Simulation summary

Formula  Symmetry  Case  Functional  Result  experiment
Ca4SeTe3  Cmmm  -1.5% uniaxial strain along [010]  GGA-PBEsol  static dielectric constant ε0 12.7  -
BaAgGaSn2  I4mm  -  PET-OMat-S (machine-learned potential)  heat of formation -0.45 eV atom⁻¹  -
ordered InTe0.5Se0.5  R3m  -  LDA  V/N 30.5 Å³ per atom  -
ScPd2Al3  P6/mmm  -  HSE  V/N 16.6 Å³ per atom  -
Mg2 Pb5 S5 Se2  R3m  -  r²SCAN  heat of formation -0.89 eV atom⁻¹  -
K1 Mg1 Rb1 Se4 Zn2  Cm  -  LDA  enthalpy of mixing ΔH_mix from the C2/m end members Rb2MgZn2Se4 and K2MgZn2Se4 2.288 meV/atom  -
K2Na2SSe  P4mm  -  HISS  computed band-gap energy 3.64 eV  -
Li4OBrI  I4mm  -  r²SCAN  heat of formation -1.81 eV atom⁻¹  -
Ge1 Lu2 Mo1 O8  I-4  -  HSE  V/N 11.5 Å³ per atom  -
Bi1 Mg1 O3  R-3  -  HSE  computed minimum direct band gap 2.143 eV  -
Be8 O7 Se1  P3m1  -  HSE06+BSE  BSE refractive index at 589 nm 1.927  -
beta-TiBr3  -  under 1 GPa  rVV10  V/N 26.6 Å³ per atom  TiBr3 (R-3) at ambient pressure: volume 28.21 Å³/atom (diffraction)